Calculated properties

With rSCAN, we obtain for ordered Ge1.5Si1.5N4 (P-6, #174) (remark: doubtful: it includes the strain energy of another functional's geometry) a formation enthalpy of -0.69 eV per atom.

With RPBE, we obtain for CaNaSb (P4/nmm, #129) (remark: doubtful: it includes the strain energy of another functional's geometry) a formation enthalpy of -0.67 eV per atom.

Measurements on CoTi (Pm-3m) find a formation enthalpy of -82.6 kJ/mol (298 K, direct synthesis calorimetry). With DFT-PBE, we obtain for CoTi (Pm-3m, #221) a formation enthalpy of -0.35 eV per atom.

Calculations on Al2NP (P3m1) with DFT (LDA) yield a formation enthalpy of -0.86 eV per atom.

With SevenNet-l3i5 (machine-learned potential), we obtain for AuCu4Y (F-43m, #216) a formation enthalpy of -0.34 eV per atom.

Calculations on ordered In0.5Ga0.5Sb (P3m1, #156) with r2SCAN+D4 (remark: doubtful: it includes the strain energy of another functional's geometry) yield a formation enthalpy of -0.18 eV per atom.

Calculations on CaO6Sc2Sn (R-3, #148) with RPBE (remark: doubtful: it includes the strain energy of another functional's geometry) yield a formation enthalpy of -2.63 eV per atom.

Calculations on TaNbCN (P3m1) with DFT-PBE yield a formation enthalpy of -0.35 eV per atom.

With PBE+rVV10L, we obtain for ordered MoSe1.5Te0.5 (P3m1, #156) a formation enthalpy of -0.55 eV per atom.

With DFT-PBEsol, we obtain for Ag2Co4NiPt (P4/mmm, #123) a formation enthalpy of 0.37 eV per atom.

Calculations on Al4As7Ga3 (R3m, #160) (R3m ordering, 29% unlike pairs) with WC (remark: doubtful: it includes the strain energy of another functional's geometry) yield a formation enthalpy of -0.38 eV per atom.

Calculations on LuCo6Ge6 (P6/mmm) with PET-OMat-S (machine-learned potential) yield a formation enthalpy of -0.35 eV per atom.

Calculations on NiInSn (F-43m) with PET-OMat-S (machine-learned potential) yield a formation enthalpy of -0.20 eV per atom.

With DFT-r2SCAN, we obtain for Al4Br7 (R-3m, #166) a formation enthalpy of -0.87 eV per atom.

Calculations on ReS5Se3Ti3 (P3m1, #156) with r2SCAN+D3(BJ)-ATM yield a formation enthalpy of -1.07 eV per atom.

With vdW-DF-cx, we obtain for BrMg2P (R3m, #160) a formation enthalpy of -0.84 eV per atom.

With r2SCAN+rVV10, we obtain for MoReS3Se (Pm) (remark: doubtful: it includes the strain energy of another functional's geometry) a formation enthalpy of -0.67 eV per atom.

Calculations on Cr3GaP (Pm-3m, #221) with DFT-PBEsol yield a formation enthalpy of 0.46 eV per atom.

Calculations on Mn2PdZn (P4/mmm, #123) with PET-OMat-S (machine-learned potential) yield a formation enthalpy of -0.07 eV per atom.

With DFT (LDA), we obtain for ordered MgGe0.5Si0.5O3 (R3, #146) (remark: doubtful: it includes the strain energy of another functional's geometry) a formation enthalpy of -2.81 eV per atom.

Calculations on C2NbSn (P-4m2, #115) with DFT-r2SCAN (remark: doubtful: it includes the strain energy of another functional's geometry) yield a formation enthalpy of 0.47 eV per atom.

With DFT-PBE, we obtain for Bi2FeO6Sn (Cm, #8) (remark: not the ground state) a formation enthalpy of -1.17 eV per atom.

Calculations on ordered PtGe0.375Si0.625 (Pm, #6) with DFT-PBE yield a formation enthalpy of -0.59 eV per atom.

With DFT-r2SCAN, we obtain for As2AuMnSr (I-4m2, #119) a formation enthalpy of -0.72 eV per atom.

With RPBE, we obtain for ordered In0.25Sc0.75N (P-6m2, #187) (remark: doubtful: it includes the strain energy of another functional's geometry) a formation enthalpy of -1.12 eV per atom.

Calculations on CN3Nb4 (P3m1, #156) (P3m1 ordering, 12% unlike pairs) with DFT (LDA) yield a formation enthalpy of -1.15 eV per atom.

With PBE+D3(BJ), we obtain for Cd3Na2Te4 (P-43m, #215) a formation enthalpy of -0.49 eV per atom.

With DFT-PBEsol, we obtain for CoCuNiPt (Pmmm, #47) a formation enthalpy of 0.02 eV per atom.

Calculations on ordered W0.5Mo0.5PAs (Cm, #8) with PET-OMAD-S (machine-learned potential) yield a formation enthalpy of -0.33 eV per atom.

Calculations on SbBN2 (Pmmn) with DFT-r2SCAN (remark: doubtful: it includes the strain energy of another functional's geometry) yield a formation enthalpy of 0.19 eV per atom.

When CaC2 (α) is measured, the formation enthalpy is -62.8 kJ/mol, or -0.217 eV/atom (298 K). Calculations on calcium acetylide-II with DFT-PBEsol yield a formation enthalpy of 0.06 eV per atom.

With DFT-PBE, we obtain for AgGaOs2Zn4 (R-3m, #166) a formation enthalpy of 0.28 eV per atom.